La6Cu2ZnAg3 (No. 107) by PBEsol => average volume per atom 25.1 A^3/atom
Ba5Hf4O13 (No. 139), uniaxial strain ∥ [001]: -2% by r2SCAN => average volume per atom 15.0 A^3/atom
BeZn3Cd6S2Te8 (No. 1) by HSE06 => average volume per atom 29.6 A^3/atom
KBi2NbSe6 (No. 12) by SevenNet-l3i5 (machine-learned potential) => average volume per atom 31.3 A^3/atom
AgCd5 (No. 140) by r2SCAN => average volume per atom 22.0 A^3/atom
Rh2Au4In7Sn (No. 6) by r2SCAN => average volume per atom 22.1 A^3/atom
AgZn5 (No. 216) by HSE12s => average volume per atom 15.7 A^3/atom
Mg2Zn2Se3Te (No. 156) by PBEsol => average volume per atom 25.7 A^3/atom
ScZn3AlO6 (R3m), -1.5% biaxial strain in the (11-20) plane by rigid-ion Morse (force field) => average volume per atom 10.9 A^3/atom
MnFe5In4 (No. 123) by PBEsol => average volume per atom 14.5 A^3/atom
Ba3SrFe2Se9 (No. 156) by HSE06 (remark: not the ground state) => average volume per atom 29.6 A^3/atom
CrRuCo4Al2 (No. 166) by HSE06 (remark: doubtful: the cell isn't fully relaxed) => average volume per atom 12.6 A^3/atom
CuAg3Au3In3 (No. 156) by PET-OMat-S (machine-learned potential) => average volume per atom 20.6 A^3/atom
V2TiWS8 (No. 25) by r2SCAN+D3(BJ) => average volume per atom 17.9 A^3/atom
In2Sc3Ga2P7 (No. 107) by MACE-MPA-0 (machine-learned potential) => average volume per atom 19.3 A^3/atom
BaPbTiSe4 (No. 11) by SevenNet-0 (machine-learned potential) => average volume per atom 30.7 A^3/atom
Zr2CoNiBi2 (No. 115) by MACE-MPA-0 (machine-learned potential) => average volume per atom 20.2 A^3/atom
K2BaIrO5 (Immm), -0.5% biaxial strain in the (001) plane by PBEsol => average volume per atom 15.4 A^3/atom
lutetium bismuthide (No. 221) by rMS-RPBEl => average volume per atom 27.5 A^3/atom
LaWO4 (No. 65) by MACE-MPA-0 (machine-learned potential) => average volume per atom 15.0 A^3/atom
FeRh2Pt3 (P3m1) by MACE-MPA-0 (machine-learned potential) => average volume per atom 14.7 A^3/atom
Rb4TeSSe4 (No. 8), +2.4% biaxial strain parallel to (100) by SCAN+rVV10 => average volume per atom 34.6 A^3/atom
RbGaHf2O6 (P4/mmm) by MACE-MPA-0 (machine-learned potential) => average volume per atom 14.8 A^3/atom
ScTiPd6 (P4/mmm) by PBEsol => average volume per atom 14.9 A^3/atom
6R-tantalum diselenide, uniaxial strain ∥ [11-20]: -0.5% by r2SCAN+D3(BJ) => average volume per atom 21.8 A^3/atom [observed: unstrained TaSe2 (P63/mmc): volume = 21.67 Å³/atom (diffraction)]
Mg2La2Pt3 (R-3m) by PBEsol => average volume per atom 22.3 A^3/atom
Pd2Te3 (No. 166) by rVV10 => average volume per atom 24.8 A^3/atom
Hf2S3 (No. 12) by SevenNet-0 (machine-learned potential) => average volume per atom 19.8 A^3/atom
Li2HgSnS2Te2 (No. 5) by r2SCAN => average volume per atom 27.6 A^3/atom
TiNi3 (No. 59) by r2SCAN-L => average volume per atom 11.6 A^3/atom [observed: TiNi3 (P63/mmc): volume = 11.67 Å³/atom (diffraction)]
Pb3SSe2 (No. 164), +1.5% biaxial strain parallel to (0001) by PET-MAD-S 1.6 (machine-learned potential) => average volume per atom 28.9 A^3/atom
KNaCdSnS4 (No. 82) by PBEsol => average volume per atom 26.2 A^3/atom